Simulation summary

DFT-LDA run on NiO₆Sc₂Si (space group R-3, No. 148) finished: largest spin moment on one atom = 1.543 μB
vdW-DF-cx run on AuCaInLa (space group F-43m, No. 216) finished: volume = 27 Å³/atom
GGA-PBEsol run on PtPbSe (space group Pca21) finished: density of states within about 0.4 eV of the Fermi level = 0.216 states/eV per atom, shear modulus (Hill average) = 45.24 GPa, Young's modulus (Hill average) = 119.1 GPa, Poisson's ratio (Hill average) = 0.317, longitudinal speed of sound in a polycrystal = 3.704 km/s, transverse speed of sound in a polycrystal = 1.919 km/s
r²SCAN run on 6H-ZnS (space group P63mc), at 3 GPa (remark: without LO-TO splitting) finished: highest zone-center phonon frequency = 356 cm-1; vs lab value: ZnS (F-43m) at ambient pressure: highest zone-centre phonon 276.9 cm⁻¹ (inelastic neutron scattering at room temperature)
r²SCAN run on Ga5P4As (space group R3m) (remark: doubtful) finished: lattice thermal conductivity along the c axis at 300 K = 34.56 W/(m K)
r2SCAN-L run on LaNiO₃ (space group Imma, No. 74), under +1.5% shear between [010] and [001] finished: computed band gap = 0.0 eV; vs lab value: unstrained LaNiO3 (R-3c): band gap 0 eV (a metal, no gap)
MS2 run on Li₇Zn (space group Fm-3m, No. 225) finished: formation energy = 0.0 eV/atom
GGA-PBEsol run on AuBrCa₂O₂ (space group R-3m, No. 166), -1.5% (0001) biaxial strain finished: volume = 19 Å³/atom
HSE run on Hg₃MgS₃Te (space group Pmn2₁, No. 31), in the unit cell of CdHg₃S₃Te finished: computed smallest direct gap = 1.091 eV
r²SCAN run on Cu₄InSn (space group F-43m, No. 216) finished: volume = 15 Å³/atom
SevenNet-l3i5 (machine-learned potential) run on Ag₂AuMg₃Pd₆ (space group C2/m, No. 12), -0.8% (001) biaxial strain (remark: without LO-TO splitting) finished: highest zone-center phonon frequency = 243 cm-1
r2SCAN+rVV10 run on ReMo2S3Se2Te (space group Cm) finished: formation energy = -0.6 eV/atom